Computed values

Q: What does SevenNet-l3i5 (machine-learned potential) give for CuNi2In in I-4m2?
A: The elastic constant C44 is 59.13 GPa, the Poisson's ratio (Hill average) is 0.362, the longitudinal speed of sound in a polycrystal is 4.551 km/s, the transverse speed of sound in a polycrystal is 2.115 km/s and the elastic Debye temperature is 298.7 K.

Q: What does PBEsol give for ordered In0.2Sc0.8N in R-3m?
A: The hole mass (harmonic mean over directions) is 0.382 m_e.

Task: estimate the WC result for Mn2FeAl in Fm-3m (remark: not the ground state).
Answer: density of states within about 0.2 eV of the Fermi level 1.133 states/eV per atom, mean Fermi velocity 1.279 10⁵ m/s, spin polarisation near the Fermi level 45.67 % and largest spin moment on one atom 2.554 μB

Task: estimate the PBEsol result for NaHgSe in C2/m (+2% uniaxial strain along [001]).
Answer: hole mass (harmonic mean over directions) 0.495 m_e, energy relative to the unstrained cell 0.334 meV/atom and uniaxial stress, positive in tension 0.257 GPa

Q: What does RPA@r2SCAN give for CdGeO3 in R-3c?
A: The formation energy is -1.6 eV/atom.

Q: What does r2SCAN give for CuAu-ordered InGaSb2 in P-4m2?
A: The formation energy is -0.2 eV/atom.

Q: What does r2SCAN give for Cu2ZnGeS4 in Ama2 (ε_biax = -1% in the (001) plane)?
A: The median energy of the optical transitions is 4.973 eV, the energy relative to the unstrained cell is 1.279 meV/atom and the mean in-plane stress, positive in tension is -1.010 GPa.

Task: estimate the r2SCAN result for MgZrCo2 in Fm-3m (biaxially strained by +4.5% in the (110) plane, cell otherwise fixed).
Answer: density of states within about 0.2 eV of the Fermi level 0.358 states/eV per atom, mean Fermi velocity 2.941 10⁵ m/s and mean in-plane stress, positive in tension 12.19 GPa

Task: estimate the PBEsol result for Y2Cu2Al in Cmmm.
Answer: calculated band gap 0.0 eV

Task: estimate the PBEsol result for BaRuO3 in P63mc (ε_biax = +1.5% in the (10-10) plane).
Answer: volume 15 Å³/atom
As measured, unstrained BaRuO3 (R-3m) has a volume of 13.78 Å³/atom (diffraction).

Task: estimate the r2SCAN result for Mo2Ge in P-31m.
Answer: density of states within about 0.2 eV of the Fermi level 0.479 states/eV per atom

Task: estimate the PBEsol result for Cd3STe2 in Imm2 (at the lattice parameters of Hg3STe2).
Answer: transverse speed of sound in a polycrystal 1.667 km/s and elastic Debye temperature 176.8 K

Task: estimate the PBEsol result for ScLu2TaO7 in Cmcm.
Answer: volume 12 Å³/atom

Q: What does r2SCAN give for Sc2Ge2S7 in C2/m?
A: The mean electron effective mass is 0.30 m_e.

Task: estimate the r2SCAN result for Hf5Ir4Pd in P4/mmm.
Answer: volume 17 Å³/atom

Q: What does TM give for Tl3BiTe4 in I4/mmm (remark: doubtful: the average over energy may be far from the value at the Fermi level itself, and can even change the other way)?
A: The density of states within about 0.2 eV of the Fermi level is 0.509 states/eV per atom.

Q: What does LDA give for L12 TiPd3 in Pm-3m (-2.4% [111] uniaxial strain)?
A: The density of states within about 0.2 eV of the Fermi level is 0.541 states/eV per atom, the mean Fermi velocity is 2.188 10⁵ m/s, the energy relative to the unstrained cell is 8.803 meV/atom and the uniaxial stress, positive in tension is -8.555 GPa.

Task: estimate the r2SCAN+rVV10 result for NiCu3O6 in Cmmm.
Answer: volume 10 Å³/atom

Q: What does PET-OMat-S (machine-learned potential) give for Ni2AgCu5 in C2/m (+3% [001] uniaxial strain)?
A: The volume is 12 Å³/atom.

Q: What does r2SCAN give for antiperovskite Li3SeH?
A: The formation energy is -1.0 eV/atom.

Q: What does vdW-DF2 give for RuSn8 in P-62m?
A: The volume is 31 Å³/atom.

Q: What does DSH give for Sr2ZrPbO6 in C2/m?
A: The calculated band gap is 4.8 eV.

Task: estimate the LDA result for InF3 in R-3c (+1.5% biaxial strain in the (0001) plane, other dimensions held).
Answer: calculated smallest direct gap 3.985 eV
Measurements on unstrained InF3 (R-3c) find a band gap of 8.2 eV.

Task: estimate the LDA result for Sr2Ge3Se8 in C2/m (under 4 GPa).
Answer: calculated band gap 0.0 eV

Q: What does HSE06 give for UAl2 in Fd-3m?
A: The density of states within about 0.2 eV of the Fermi level is 0.333 states/eV per atom, the spin polarisation near the Fermi level is -16.97 % and the largest spin moment on one atom is 2.528 μB.

Task: estimate the PBEsol result for Ir2HgGa in Fm-3m (remark: doubtful).
Answer: shear modulus (Hill average) 23.25 GPa, Young's modulus (Hill average) 67.44 GPa, Poisson's ratio (Hill average) 0.450, longitudinal speed of sound in a polycrystal 3.813 km/s, transverse speed of sound in a polycrystal 1.147 km/s and elastic Debye temperature 156.5 K

Q: What does r2SCAN give for Rb3NiO2 in P42/mnm (+0.75% [110] uniaxial strain)?
A: The net magnetic moment is 0.2 μB/atom.

Q: What does r2SCAN give for CsInAs in C2/m?
A: The volume is 36 Å³/atom.

Task: estimate the r2SCAN result for CuMnS2 in P63/mmc (at the lattice parameters of CuCoS2).
Answer: net magnetic moment 1.0 μB/atom

Q: What does HLE16 give for C9H5N in P-1 (at 4 GPa) (remark: doubtful)?
A: The mean electron effective mass is 5.55 m_e.

Task: estimate the rev-vdW-DF2 result for PdGeS3 in C2/m.
Answer: formation energy -0.4 eV/atom

Q: What does MACE-MPA-0 (machine-learned potential) give for Pb3O2Br2 in C2/m?
A: The volume is 28 Å³/atom.
As measured, Pb3O2Br2 (Pnma) has a volume of 25.20 Å³/atom (diffraction).